| Crystal | Symmetry | System | Functional | Remark | Result | lab value |
|---|---|---|---|---|---|---|
| orthorhombic MgCd₂PbO₄ | Amm2 | - | PBEsol+D3 | - | calculated minimum vertical band gap 1.531 eV | - |
| VOF3 | P41 | - | LDA+U | doubtful: it includes the strain energy of another functional's geometry | relative energy E_rel (reference: Pnc2 structure) -95.38 meV/atom | - |
| hexagonal La₂O₃ | P-3m1 | +1% biaxial strain in the (0001) plane | SevenNet-0 (machine-learned potential) | - | cell volume per atom 16.7 A^3/atom | unstrained La2O3 (Ia-3): volume = 18.62 Å³/atom (diffraction) |
| monoclinic HfSi₅N₈ | Pm | - | GFN1-xTB (tight binding) | - | reciprocal of the direction-averaged inverse hole effective mass 2.447 m₀; G_Hill 54.56 GPa; E_VRH 147.3 GPa; VRH Poisson's ratio 0.349; polycrystalline longitudinal sound velocity 7.449 km s⁻¹ | - |
| gamma-HMnO2 | P21/c | at 16 GPa | PBE+U | - | electron effective mass 1.46 m₀ | - |
| orthorhombic Ti₃MoCN | Imm2 | +3% uniaxial strain along [010] | GGA-PBE | - | cell volume per atom 13.2 A^3/atom | - |
| orthorhombic YSc₂InN₄ | Pmm2 | - | PET-OMat-S+D3(BJ) (machine-learned potential) | - | formation energy -1.47 eV atom⁻¹ | - |
| monoclinic Ag₂Bi₂S₃Te₃ | Cm | - | HSE03 | - | calculated minimum vertical band gap 0.575 eV | - |